r2SCAN+D3(BJ)-ATM run on Al2S3 [Cc], neutral Al vacancy (site 2 of 2), 30-atom cell, S-rich (remark: doubtful: it includes the strain energy of another functional's geometry) finished: E_f = 2.46 eV
HSE06 run on Cd1 Te2 Zn1 [P3m1, No. 156] finished: calculated direct band gap = 1.500 eV
HSE03 run on GeAsSe, Al substituting for Ge (site 2 of 2) in a sheet, 1 in 8 finished: E_vac − E_VBM = 5.92 eV
HSE06 run on B3 AlP(110) surface, 7.7 Å film finished: calculated electronic band gap = 2.14 eV; vs experiment: bulk AlP (zinc blende, F-43m): band gap 2.43 eV (298 K)
PBEsol run on S4 Sn1 Zr1(110) surface [Imma, No. 74], 7.6 Å film finished: calculated direct band gap = 0.951 eV
PBEsol run on SnSi2 [Imma] finished: calculated electronic band gap = 0.00 eV
Stillinger-Weber (force field) run on HgZnTeSe [P3m1] finished: elastic stiffness constant C44 = 20.04 GPa, Voigt-Reuss-Hill Poisson ratio ν_VRH = 0.346, polycrystalline longitudinal elastic wave velocity v_l = 3.379 km s⁻¹, transverse elastic wave velocity in the polycrystal = 1.641 km s⁻¹, θ_D from the mean sound velocity = 181.5 K
optB88-vdW run on N2 Nb1 Ti1 [I4_1/amd, No. 141] (remark: doubtful: it includes the strain energy of another functional's geometry) finished: ΔE_f = -1.64 eV/atom
PBE+D3(BJ) run on Mg1 O3 Zn2 [R3, No. 146], Cl incorporated on the O sublattice (site 3 of 4), 8.33% Cl finished: calculated largest gap near E_F = 1.425 eV, calculated energy gap between occupied and unoccupied states = 0.000 eV; vs experiment: Mg1 O3 Zn2 (alloy, P63mc): band gap 3.99 eV (film, optical transmission)
PW91 run on SrLaAlO4 [I4mm], N substituting for O (site 2 of 3), 1 in 20 finished: total magnetization of the cell = 1 Bohr magnetons, maximum spin magnetic moment on a single atom = 0.489 Bohr magnetons
revTPSS run on B2 NiGa [Pm-3m, No. 221] finished: average DOS within approximately ±0.4 eV of the Fermi level = 0.440 states/eV per atom
PET-OMAD-S (machine-learned potential) run on Y3InP4 [Pm-3m], neutral P vacancy (next to 2 In and 4 Y), 32-atom cell, from the pure elements finished: E_f = 1.77 eV